DFT results

crystal, symmetry, case, theory, remark, result, experiment
monoclinic ordered Ga0.875Al0.125P0.75Sb0.25, Pm, -1% biaxial strain in the (001) plane, DFT-PBEsol, -, first-shell Al bond distance (max.) 2.561 Å; strain component in the direction normal to (001) 0.753 %, -
GeSi2C2, R3m, -, vdW-DF, -, formation energy per atom 0.68 eV/atom, -
wurtzite indium monoarsenide, -, "+1% biaxial strain in the (11-20) plane, other dimensions held", DFT-PBEsol, without LO-TO splitting, highest optical phonon frequency at Γ 206 cm^-1, "InAs (P63mc): highest zone-centre phonon = 217.2 cm⁻¹ (nanostructure, 78 K, Raman scattering)"
rhombohedral scandium gallium aluminum oxide ScGa2AlO6, R3, -, r2SCAN+rVV10, -, directionally averaged hole effective mass (harmonic mean) 1.931 m_e, -
orthorhombic lead hafnium tin oxide Pb2HfSnO6, Pmm2, -, DFT (r2SCAN), -, mean atomic volume 14.0 Å³/atom, -
orthorhombic hafnium tin oxide HfSn3O8, C222, -, DFT-PBEsol, doubtful, directionally averaged hole effective mass (harmonic mean) 3.059 m_e, -
trigonal CuFNSc, P3m1, -, PET-MAD-S 1.6 (machine-learned potential), -, mean atomic volume 14.5 Å³/atom, -
rhombohedral lithium antimonide Li5Sb, R32, +0.8% biaxial strain in the (0001) plane, DFT-PBE, -, mean atomic volume 18.6 Å³/atom, -